DFT results

DFT (PBEsol) run on InSbO₄ (P3₁21) finished: calculated band gap Eg = 1.68 eV
DFT (PBE) run on WVS₂Se₂ (P3m1) finished: average DOS within approximately ±0.2 eV of the Fermi level = 0.213 states/eV per atom, spin polarization near the Fermi level = -51.38 %, maximum spin magnetic moment on a single atom = 0.884 Bohr magnetons
DFT (LDA) run on GaCu3 (Pm-3m) finished: average volume per atom = 11.6 Å³/atom
DFT (PBEsol) run on NaNbO₃ (Pm-3m) finished: calculated min. direct gap = 2.391 eV [measured: NaNbO3 (Pbcm): smallest direct gap 4.45 eV (295 K, spectroscopic ellipsometry)]
PET-OMat-S (machine-learned potential) run on Mn₂NiGaN (P4/mmm) finished: formation enthalpy = -0.30 eV/atom
DFT (PBEsol) run on Ba₂ZrSnO₆ (Fm-3m) finished: calculated band gap Eg = 4.16 eV [measured: BaZr0.5Sn0.5O3 (alloy, Pm-3m): band gap 4.2 eV (UV-vis diffuse reflectance at room temperature)]
DFT (PBE) run on Ge5Si3 (Cm), -1.5% biaxial strain in the (001) plane finished: average volume per atom = 22.0 Å³/atom
GFN1-xTB (tight binding) run on PbSi₄Ge₅ (I-4m2) finished: average volume per atom = 24.7 Å³/atom
MACE-MPA-0 (machine-learned potential) run on NbPI (P-6m2) (remark: doubtful: it includes the strain energy of another functional's geometry) finished: formation enthalpy = -0.29 eV/atom
DFT (PBE) run on Sc₃In₂N₅ (I4/mmm) finished: lattice constant a = 3.244 Å, c-axis length = 23.03 Å, calculated density = 5.953 g cm⁻³, mean NN distance = 2.249 Å
PW91 run on Sn₂GeSi (Pmm2) (remark: doubtful) finished: average DOS within approximately ±0.2 eV of the Fermi level = 0.067 states/eV per atom
DFT (PBEsol) run on Cr2OSeBr2 (Pmm2), on the lattice of Cr2OSBr2 finished: maximum spin magnetic moment on a single atom = 3.417 Bohr magnetons
DFT (LDA) run on HgZnSe₂ (P3m1) finished: min. optical phonon freq. at Γ (imag. as negative) = 28.73 1/cm
rev-vdW-DF2 run on Mn₂SeTe (P-6m2) (remark: doubtful: it includes the strain energy of another functional's geometry) finished: formation enthalpy = -0.20 eV/atom
DFT (PBE) run on Hf2Mn3Al (P63/mmc) finished: average volume per atom = 14.6 Å³/atom
MACE-MPA-0 (machine-learned potential) run on Fe3Co2Ni (P4/mmm), +1.8% shear strain between [100] and [001] finished: total energy per atom referenced to zero strain = 1.569 meV/atom, shear stress component = 2.383 GPa